indium scandium aluminum nitride In2ScAlN4 in Pm, monoclinic, under biaxial strain of +3% in the (100) plane / DFT (PBEsol) / mean atomic volume: 14.4 Å³/atom
tantalum(V) oxide in I4/mmm, tetragonal, at p = 20 GPa / DFT (PBEsol) / volumetric strain: -15.09 %
ordered Sn0.5Ge0.25Si0.25 in P-4m2, tetragonal / DFT (PBEsol) (remark: without LO-TO splitting) / ω_max(Γ): 322 1/cm
ordered Sn0.5Ge0.5O2 in Cc, monoclinic / HSE06@PBE / theoretical direct band gap: 4.440 eV
tantalum platinum sulfide TaPtS4, freestanding sheet / r2SCAN meta-GGA (remark: without LO-TO splitting) / ω_max(Γ): 338 1/cm
sodium niobium nitride NaNbN2 in R-3m, rhombohedral, +2% uniaxial deformation along [1-100], cell otherwise fixed / GLLB-SC / theoretical direct band gap: 2.484 eV
SbNbO4 in Cmmm, at 12 GPa / DFT (PBE) / mean atomic volume: 13.0 Å³/atom [experimental value: SbNbO4 (Pna21) at ambient pressure: volume 13.47 Å³/atom (diffraction)]
In3Ga2AlN6 in P3m1 / GFN1-xTB (tight binding) / minimum optical phonon frequency ω_min at the Γ point (imaginary modes negative): 38.68 1/cm
sodium lithium niobium oxide NaLiNb2O6 in R3, rhombohedral, [0001] axis strained uniaxially by +2% / DFT (PBEsol) / strain-induced change in total energy: 2.246 meV atom⁻¹ / longitudinal stress in uniaxial tension (+) or compression (−): 3.435 GPa
H2ZnSO5 in P-1, -2.4% biaxial strain in the (100) plane / mBJ (remark: doubtful: the differences between the cells may be largely numerical noise or rounding) / reciprocal of the direction-averaged inverse hole effective mass: 2.250 m_0
Sb2S3 in R-3m / PET-OMat-S+D3(BJ) (machine-learned potential) / mean atomic volume: 23.9 Å³/atom [experimental value: Sb2S3 (Pnma): volume 24.33 Å³/atom (225 K, diffraction)]
magnesium tin oxide MgSnO2 in Pm, monoclinic, at p = 7.5 GPa / PBE+D3(BJ) / a-axis length: 4.696 Å / unit cell dimension b: 3.321 Å / c-axis lattice parameter: 10.71 Å / mass per unit volume: 5.239 g/cm³ / ⟨dNN⟩: 2.012 Å / minimum first-shell distance around O: 1.952 Å
titanium tantalum carbide TiTaC in R3m, rhombohedral / DFT (PBE) / theoretical band gap Eg: 0.00 eV
potassium sodium gallium arsenide K2NaGaAs2 in Ibam, orthorhombic / HSE06@PBE / theoretical band gap Eg: 1.41 eV
monoclinic HfO2 in P21/c / PET-OMat-S+D3(BJ) (machine-learned potential) / energy relative to the fluorite phase: -71.89 meV atom⁻¹
CoNiCuAl3 intermetallic in P4mm, tetragonal / DFT (PBEsol) / mass per unit volume: 6.068 g/cm³ / ⟨dNN⟩: 2.474 Å / a-axis length: 2.867 Å / c-axis lattice parameter: 8.729 Å / average Co-site bond length (14 nearest neighbors): 2.631 Å
MgAl4 in R-3m / PET-OMat-S (machine-learned potential) (remark: without LO-TO splitting) / ω_max(Γ): 311 1/cm
magnesium zinc tungsten oxide MgZnW2O8 in P2, monoclinic, [001] axis strained uniaxially by -0.5% / DFT (PBEsol) / theoretical band gap Eg: 3.07 eV
ordered Cs0.5Na0.5Cl in R-3m, rhombohedral, under biaxial strain of +3% in the (0001) plane / DFT (PBE) / (0001) out-of-plane strain: -2.379 %
CaH12O6Br2 in P321, trigonal, [0001] axis strained uniaxially by +1% / DFT (PBE) / reciprocal of the direction-averaged inverse hole effective mass: 1.381 m_0
ordered W0.5Mo0.5 in Cmmm, orthorhombic / DFT (PBE) / a-axis length: 3.167 Å / unit cell dimension b: 4.487 Å / c-axis lattice parameter: 4.488 Å / mass per unit volume: 14.57 g/cm³ / ⟨dNN⟩: 2.746 Å
manganese iron germanide Mn5FeGe2 in Amm2, orthorhombic / DFT (PBEsol) / electronic density of states near the Fermi level (within about 0.2 eV): 0.821 states/eV per atom / spin polarization near EF: 23.03 % / highest spin magnetic moment among all atomic sites: 1.610 μ_B
Hg4SSe2Te in P3m1 / DFT (PBEsol) / mass per unit volume: 7.929 g/cm³ / ⟨dNN⟩: 2.635 Å / a-axis length: 4.354 Å / c-axis lattice parameter: 14.29 Å / average Hg-site bond length (4 nearest neighbors): 2.674 Å
ordered Sn0.25Si0.75C in Amm2, orthorhombic / DFT (PBE) / reciprocal of the direction-averaged inverse hole effective mass: 0.460 m_0